Simulation summary

ι-Ce7O12 by r2SCAN → volume 15.6 Å³ per atom; vs experimental value: volume 15.64 Å³/atom (diffraction)